compound, space group, experiment, functional, calculated VBM–CBM gap [eV]
yttrium niobate, "P21, monoclinic", "YNbO4 (monoclinic fergusonite, C2/c): band gap = 4.55 eV (powder, UV-vis diffuse reflectance)", PBEsol, 2.65